First-principles data

GaVSi₇O₁₈ (space group P1, no. 1) | r2SCAN+rVV10 | volume 13 Å³/atom
Hf₃Os₂Tl (space group P4/mmm, no. 123) | r2SCAN meta-GGA | volume 19 Å³/atom
CuAl₂Cr₃S₈ (space group R3m, no. 160) | r2SCAN meta-GGA | volume 18 Å³/atom
Cu₂₈SiO₄ (space group P-43m, no. 215) | r2SCAN meta-GGA | volume 12 Å³/atom
AgHgVO₄ (space group Pnma, no. 62) | r2SCAN meta-GGA | volume 14 Å³/atom; vs measured: AgHgVO4 (C2): volume = 14.04 Å³/atom (293 K, diffraction)
TaAsO₄ (space group P2₁/c, no. 14) | r2SCAN meta-GGA | volume 13 Å³/atom
Cs₃BS₃ (space group R-3c, no. 167) | r2SCAN0 | volume 37 Å³/atom; vs measured: Cs3BS3 (P21/c): volume = 33.02 Å³/atom (diffraction)
Zr(TeO₃)₂ (space group P2₁/c, no. 14) | r2SCAN meta-GGA | volume 15 Å³/atom
Ba₄IrPb₁₂ (space group Im-3m, no. 229) | DFT (PBEsol) | volume 31 Å³/atom
(H₃O)NH₄Ge₂Cl₆ (space group R3, no. 146) | r2SCAN+rVV10 | volume 17 Å³/atom
praseodymium monosilicide (PrSi) (space group I4₁/amd, no. 141) | revTPSS | volume 24 Å³/atom
cadmium diarsenide (CdAs₂) (space group I4₁22, no. 98) | HSE06+D3 | volume 24 Å³/atom
KLaAu₂Sb₂ (space group P6₃/mmc, no. 194) | r2SCAN meta-GGA | volume 30 Å³/atom
Na2CaP2O7 (space group P-1) | r2SCAN meta-GGA | volume 13 Å³/atom; vs measured: volume = 12.85 Å³/atom (293 K, diffraction)
CuBS₂ (space group Pmc2₁, no. 26) | r2SCAN meta-GGA | volume 14 Å³/atom
CsY2CuSe4 (space group Cmcm) | HSE06 hybrid DFT | volume 27 Å³/atom